1. monoclinic Ta<sub>2</sub>NbCN<sub>2</sub> in #6: HISS volume per atom 11.4 Å^3/atom
2. tetragonal Sr<sub>2</sub>CuInO<sub>3</sub>S in #129: hybrid DFT (HSE06) volume per atom 16.3 Å^3/atom
3. rhombohedral CdHg<sub>2</sub>Be<sub>2</sub>Te<sub>5</sub> in #160: DFT (r2SCAN) volume per atom 30.1 Å^3/atom
4. C in Fd-3m, +2.4% biaxial strain in the (110) plane: AIREBO (force field) volume per atom 5.9 Å^3/atom; vs lab value: unstrained C (Fd-3m): volume 5.67 Å³/atom (293 K, diffraction)
5. Ba2ZrTiO6 in Fm-3m, -0.75% uniaxial strain along [111]: optB88-vdW volume per atom 14.0 Å^3/atom
6. monoclinic In<sub>3</sub>SeS in #10: PET-OMAD-S (machine-learned potential) volume per atom 24.7 Å^3/atom
7. ordered GeS₀.₂Se₀.₂Te₀.₆ in Cm, #8, under biaxial strain of +2% in the (001) plane: hybrid DFT (HSE06) volume per atom 26.1 Å^3/atom
8. AlB5P5As in Pm, +1% uniaxial strain along [010]: HISS volume per atom 13.2 Å^3/atom
9. La3Sb2S in P-3m1: HISS volume per atom 31.5 Å^3/atom
10. trigonal Ba<sub>3</sub>Bi<sub>2</sub> in #164: DFT (r2SCAN) volume per atom 46.9 Å^3/atom
11. 2H-SnS<sub>2</sub>: vdW-DF3-opt1 volume per atom 22.7 Å^3/atom
12. rhombohedral SnGe<sub>3</sub> in #160, biaxially strained by +1% in the (0001) plane: DFT (PBEsol) volume per atom 26.2 Å^3/atom
13. NbWRu₆Si₄ in I4/mmm: HISS volume per atom 12.9 Å^3/atom
14. tetragonal Ge<sub>3</sub>Si<sub>2</sub>C in #119: DFT-LDA volume per atom 17.6 Å^3/atom
15. MgY2Rh2 in Immm, at 1.5 GPa: r²SCAN+SOC volume per atom 20.5 Å^3/atom
16. tetragonal CuGa<sub>2</sub>AsS<sub>2</sub> in #119: PET-OMAD-S (machine-learned potential) volume per atom 19.7 Å^3/atom
17. Ca2VO3 in Immm, -1.6% uniaxial strain along [010]: hybrid DFT (HSE06) volume per atom 12.2 Å^3/atom
18. orthorhombic ZrPtPdAu in #47: DFT-LDA volume per atom 16.3 Å^3/atom
19. Ta2V3 in Fmmm: HSE12s volume per atom 15.2 Å^3/atom
20. trigonal Cu<sub>2</sub>Al<sub>3</sub> in #164: DFT (PBEsol) volume per atom 14.5 Å^3/atom
21. trigonal In<sub>2</sub>Al<sub>2</sub>PAs<sub>3</sub> in #156, biaxially strained by +2.4% in the (10-10) plane: DFT (PBEsol) volume per atom 25.5 Å^3/atom
22. cubic ScIrCoGa in #216: DFT (PBEsol) volume per atom 13.9 Å^3/atom
23. trigonal BaTiP<sub>2</sub>S<sub>8</sub> in #147, biaxially strained by +3% in the (0001) plane: DFT (PBEsol) volume per atom 22.0 Å^3/atom
24. monoclinic AgSn<sub>2</sub>Bi<sub>3</sub> in #9: DFT (PBEsol) volume per atom 36.5 Å^3/atom